Calculated properties

At the PET-OMat-S (machine-learned potential) level, ordered Cd$_{0.5}$Hg$_{0.5}$BeS$_2$ (space group P3m1, No. 156) (+0.75% [0001] uniaxial strain) shows an average volume per atom of 20 Å³ per atom.
According to PBE, YInAl$_2$O$_6$ (space group R32, No. 155) (under biaxial strain of -1% in the (0001) plane) has an average volume per atom of 10 Å³ per atom.
According to SevenNet-l3i5 (machine-learned potential), ordered InP$_{0.6}$As$_{0.4}$ (space group R3m, No. 160) has an average volume per atom of 28 Å³ per atom.
According to MACE-MPA-0 (machine-learned potential), PdNi$_5$Al$_6$ (space group C2/m, No. 12) has an average volume per atom of 12 Å³ per atom.
According to PET-MAD-S 1.6 (machine-learned potential), CoPd$_3$GeSi$_3$ (space group Pm, No. 6) has an average volume per atom of 14 Å³ per atom.
According to PET-OMAD-S+D3(BJ) (machine-learned potential), ordered In$_{0.5}$Ga$_{1.5}$O$_3$ (space group Cm, No. 8) (under biaxial strain of +1.5% in the (001) plane) has an average volume per atom of 11 Å³ per atom.
According to PET-OMAD-S (machine-learned potential), ordered Ga$_{0.5}$Al$_{0.5}$P$_{0.5}$Sb$_{0.5}$ (space group P3m1, No. 156) (under biaxial strain of +1% in the (0001) plane) has an average volume per atom of 25 Å³ per atom.
At the PBEsol level, AgLiCl$_2$ (space group R$\bar{3}$m, No. 166) shows an average volume per atom of 18 Å³ per atom.
At the r2SCAN level, ZrSiO$_4$ (space group F$\bar{4}$3m, No. 216) shows an average volume per atom of 23 Å³ per atom. In the lab, ZrSiO4 (I41/amd) shows a volume of 10.95 Å³/atom (diffraction).
At the PBEsol level, BaMn$_2$As$_2$ (space group I4/mmm, No. 139) (external pressure of 20 GPa) shows an average volume per atom of 16 Å³ per atom.
At the PET-OMat-S (machine-learned potential) level, CdSnSbBi (space group R3m, No. 160) shows an average volume per atom of 38 Å³ per atom.
According to PBE, Mn2AlB2 MAB phase (space group Cmmm) has an average volume per atom of 9 Å³ per atom. Measurements on it find a volume of 9.35 Å³/atom (diffraction).